First-principles data

r²SCAN gives löllingite (FeAs2) an electric field gradient Vzz at Fe of 10.2 ×10²¹ V/m², a Fe quadrupolar asymmetry parameter ηQ of 0.86, an electric field gradient Vzz at As of -18.9 ×10²¹ V/m², an As quadrupolar asymmetry parameter ηQ of 0.53, an As quadrupolar coupling constant CQ (absolute value) of 142 MHz and a highest NQR transition frequency for As of 74.4 MHz. In the lab, FeAs2 (Pnnm) shows an NQR frequency of 71.05 MHz (for As, for ⁷⁵As, at room temperature, by spin-echo nuclear quadrupole resonance, on a coarse powder). r²SCAN predicts that La4N3F (Cmmm) has an electric field gradient Vzz at F of -0.42 ×10²¹ V/m² and a F quadrupolar asymmetry parameter ηQ of 0.34. r2SCAN+rVV10 gives TaInOBr2Cl2 (C2, #5) an electric field gradient Vzz at Br of 17.2 ×10²¹ V/m², a Br quadrupolar asymmetry parameter ηQ of 0.59, a Br quadrupolar coupling constant CQ (absolute value) of 129 MHz, a highest NQR transition frequency for Br of 68.0 MHz, an electric field gradient Vzz at Cl of 7.16 ×10²¹ V/m² and a Cl quadrupolar asymmetry parameter ηQ of 0.68. r²SCAN predicts that Y2NiIr (P21/m) has an electric field gradient Vzz at Ni of -2.52 ×10²¹ V/m², a Ni quadrupolar asymmetry parameter ηQ of 0.97, a Ni quadrupolar coupling constant CQ (absolute value) of 9.87 MHz and a highest NQR transition frequency for Ni of 5.65 MHz. r²SCAN predicts that Ni4ErAs2 (P42/mnm, #136) has an electric field gradient Vzz at Ni of -1.51 ×10²¹ V/m², a Ni quadrupolar asymmetry parameter ηQ of 0.05, a Ni quadrupolar coupling constant CQ (absolute value) of 5.91 MHz, a highest NQR transition frequency for Ni of 2.96 MHz, an electric field gradient Vzz at As of 6.46 ×10²¹ V/m² and an As quadrupolar asymmetry parameter ηQ of 0.70. r2SCAN+U+rVV10 predicts that MnCu2RbCl8 (P-1, #2) has an electric field gradient Vzz at Rb of 3.33 ×10²¹ V/m², a Rb quadrupolar asymmetry parameter ηQ of 0.44, a Rb quadrupolar coupling constant CQ (absolute value) of 10.8 MHz, a highest NQR transition frequency for Rb of 5.54 MHz, an electric field gradient Vzz at Cu of -18.3 ×10²¹ V/m² and a Cu quadrupolar asymmetry parameter ηQ of 0.83. r²SCAN gives MnLiO4 (Cmcm, #63) an electric field gradient Vzz at Li of -0.023 ×10²¹ V/m², a Li quadrupolar asymmetry parameter ηQ of 0.60, a Li quadrupolar coupling constant CQ (absolute value) of 0.022 MHz, a highest NQR transition frequency for Li of 0.012 MHz, an electric field gradient Vzz at Mn of -0.83 ×10²¹ V/m² and a Mn quadrupolar asymmetry parameter ηQ of 0.86. r²SCAN predicts that Ni12B5As (Immm, #71) has an electric field gradient Vzz at As of -5.79 ×10²¹ V/m², an As quadrupolar asymmetry parameter ηQ of 0.46, an As quadrupolar coupling constant CQ (absolute value) of 43.5 MHz and a highest NQR transition frequency for As of 22.5 MHz.